{"formula": "C10H10Br4N2Pt", "sg": "C2/m, No. 12", "xc": "r2SCAN+D3(BJ)", "atomic volume [Å³ per atom]": 12.5}
{"formula": "HgCdMg4S6", "sg": "P1, No. 1", "xc": "DFT-r2SCAN", "atomic volume [Å³ per atom]": 23.6}
{"formula": "Cd3Zn5S6Te2", "sg": "P3m1", "xc": "DFT-PBEsol", "atomic volume [Å³ per atom]": 23.3}
{"formula": "Ni2NbZrGe2", "sg": "Pmn21, No. 31", "xc": "DFT-PBEsol", "atomic volume [Å³ per atom]": 14.5}
{"formula": "Mg3Y3ZnSi2", "sg": "P-62m", "xc": "DFT-r2SCAN", "atomic volume [Å³ per atom]": 21.5}
{"formula": "PdNi5Te6Se2", "sg": "R3m", "case": "at 2 GPa", "xc": "DFT-r2SCAN", "atomic volume [Å³ per atom]": 20.7}
{"formula": "Sn2Zr2S5Se3", "sg": "P3m1, No. 156", "case": "at 2 GPa", "xc": "r2SCAN+D3(BJ)", "atomic volume [Å³ per atom]": 22.6}
{"formula": "In2Ir3Sc2", "sg": "R3m, No. 160", "xc": "DFT-PBEsol", "atomic volume [Å³ per atom]": 18.2}
{"formula": "CuAu-ordered Ga2PAs", "sg": "P-4m2", "case": "+1% biaxial strain in the (001) plane", "xc": "DFT (LDA)", "atomic volume [Å³ per atom]": 21.3}
{"formula": "PdRhO2 delafossite", "xc": "DFT-PBEsol", "atomic volume [Å³ per atom]": 11.8}
{"formula": "Ni2IrTiGe2", "sg": "P4mm, No. 99", "xc": "DFT-HSE06", "atomic volume [Å³ per atom]": 13.4}
{"formula": "bcc Fe", "sg": "Im-3m, No. 229", "experimental value": "volume 11.84 Å³/atom (diffraction)", "xc": "PET-OMat-S (machine-learned potential)", "atomic volume [Å³ per atom]": 11.4}
{"formula": "CoRh5", "sg": "Cmmm, No. 65", "xc": "SevenNet-0 (machine-learned potential)", "atomic volume [Å³ per atom]": 13.7}
{"formula": "VZnAgO4", "sg": "I-4, No. 82", "xc": "DFT-r2SCAN", "atomic volume [Å³ per atom]": 15.3}
{"formula": "Lu2PBi", "sg": "P4/nmm, No. 129", "xc": "MACE-MPA-0 (machine-learned potential)", "atomic volume [Å³ per atom]": 27.7}
{"formula": "2H-TaLiS2", "xc": "DFT-PBEsol", "atomic volume [Å³ per atom]": 15.4}